Calculated properties

formula; symmetry; system; expt.; method; remark; result
CsMoO3; P21/m; (110) surface, 8.0 Å film; -; DFT (PBEsol); -; γ_surf 0.31 J/m2
NiCu3Al6; P3m1; -; -; r2SCAN meta-GGA; -; "length of lattice vector a 4.089 Å; c-axis lattice parameter 9.830 Å; calculated density 4.796 g/cc; average distance from each atom to its closest neighbor 2.431 Å; minimum distance between any two atoms 2.393 Å"
SrAg2GeS4; Pmn21; (0 1 0) surface, 13.0 Å film; -; r2SCAN meta-GGA; -; IP 5.83 eV
Au6InSb; Pmm2; -; -; DFT (PBEsol); doubtful: the cell and its end members may not have kept one structure; alloy formation enthalpy from the Pmmn parent compounds Au3In and Au3Sb -1.712 meV per atom
Li2O; Fm-3m; As substituting for O, 1 in 16; -; PBEsol+SOC; -; "total magnetic moment per cell 0.979 μB; largest local spin magnetic moment μ_spin 0.313 μB; magnitude of the largest atomic orbital magnetic moment 0.169 μB"
NbMoCoAl9; P312; point defect V_Al⁰ (site 3 of 4), 36-atom cell, from the pure elements; -; r2SCAN meta-GGA; doubtful; formation enthalpy 1.21 eV
In2Ga2PSb3; R-3m; point defect V_In⁰, 32-atom cell, from the pure elements; -; MACE-MPA-0 (machine-learned potential); -; formation enthalpy 0.96 eV
Co2NiB; I-4; -; -; HSE06 hybrid DFT; doubtful: it includes the strain energy of another functional's geometry; formation energy -0.13 eV/atom
Pt4Cu3Al; C2/m; -; -; r2SCAN meta-GGA; -; mean density of states in a window of roughly ±0.2 eV centred on E_F 0.367 states/eV per atom
VAgAl2; P4/mmm; -; -; PBEsol+DMFT; -; "largest paramagnetic-state d-shell local moment at long times 0.242 μB; largest instantaneous d-shell moment m_inst 1.856 μB; ratio of the quasiparticle effective mass to the band mass 1.257"
Zr3Zn2O; P4132; (0 0 1) surface, 3.6 Å film; -; MACE-MPA-0 (machine-learned potential); -; γ_surf 1.66 J/m2
Be2Ge2P3As; C2; Ga substituting for Be, 1 in 8; -; SevenNet-l3i5 (machine-learned potential); -; energy of substitution 0.17 eV
Ga5NP3As; R3m; -; -; r2SCAN+D3(BJ); -; formation energy -0.36 eV/atom
La2Cu4AlSn3; C222; Ga substituting for Sn (4-fold site), 1 in 9; -; optB88-vdW; -; mean density of states in a window of roughly ±0.4 eV centred on E_F 0.423 states/eV per atom
BaMg3; Fm-3m; (1 1 0) surface, 22.0 Å film; -; N12-SX; doubtful: it includes the strain energy of another functional's geometry; γ_surf 0.63 J/m2
stannite copper cadmium tin selenide; I-42m; point defect Sc_Sn, 1 in 4; -; r2SCAN+SOC; doubtful: it includes the strain energy of another functional's geometry; energy of substitution -2.75 eV
lithium scandium tetrafluoride (LiScF4); I41/a; point defect O_F, 1 in 16; -; HSE06 hybrid DFT; doubtful; calculated largest energy gap near the Fermi level 4.129 eV
In5Ga3P5Sb3; P1; -; -; HSE06 hybrid DFT; -; "calculated largest energy gap near the Fermi level 0.585 eV; calculated energy separation between the highest filled and lowest empty states 0.585 eV"
TaW2S4Se2; Cm; two-dimensional crystal, 1 layer; -; HSE06+D3(BJ); -; calculated band-gap energy 0.00 eV
La3NTe3; C2/m; point defect C_N, 1 in 4; -; HISS; -; "calculated largest energy gap near the Fermi level 0.892 eV; calculated energy separation between the highest filled and lowest empty states 0.847 eV; total magnetic moment per cell 1 μB; largest local spin magnetic moment μ_spin 0.307 μB"
triiron tetrasulfide (Fe3S4); P63/m; -; Fe3S4 (R-3m): volume 17.13 Å³/atom (diffraction); r2SCAN meta-GGA; -; atomic volume 17.8 Å³/atom
CaAlF6; Fm-3m; -; -; r2SCAN-L; doubtful: it includes the strain energy of another functional's geometry; formation energy -3.28 eV/atom
Au3InSbBi; P21/m; -; -; DFT (PBEsol); -; "length of lattice vector a 7.401 Å; cell parameter along the b axis 4.089 Å; c-axis lattice parameter 8.851 Å; calculated density 12.86 g/cc; average distance from each atom to its closest neighbor 2.814 Å; conventional unit-cell parameter β 91.68 °"
Sr2Au3Bi; Fmmm; neutral Au interstitial, 36-atom cell, from the pure elements; -; HSE06 hybrid DFT; doubtful: it includes the strain energy of another functional's geometry; formation enthalpy 1.03 eV
M'-yttrium orthotantalate; -; -; optical gap 5.1 eV (at an unstated temperature, from absorption and luminescence, on a powder); HSE06 hybrid DFT; -; "calculated largest energy gap near the Fermi level 5.662 eV; calculated energy separation between the highest filled and lowest empty states 5.662 eV"
HfTiP; P31m; point defect Mn_Hf, 1 in 9; -; HSE06 hybrid DFT; -; energy of substitution 1.67 eV
AuCrTe2; R-3m; (10-10) surface, 10.3 Å film; -; DFT (PBEsol); -; γ_surf 0.52 J/m2
Mg5ZnGa6; Immm; (0 0 1) surface, 6.3 Å film; -; HSE06 hybrid DFT; -; mean density of states in a window of roughly ±0.2 eV centred on E_F 0.391 states/eV per atom
MgPb2SSe2; P3m1; -; -; SCAN+rVV10; -; electron effective mass m* 0.26 mₑ
Hf4IrAs; P4/mcc; (101) surface, 6.3 Å film; -; PET-OMat-S (machine-learned potential); -; γ_surf 1.60 J/m2
MnNi2Zn; Fm-3m; (1 1 0) surface, 6.0 Å film; -; r2SCAN meta-GGA; -; γ_surf 1.96 J/m2
Ti3VO6; R3; -; -; r2SCAN meta-GGA; -; atomic volume 10.4 Å³/atom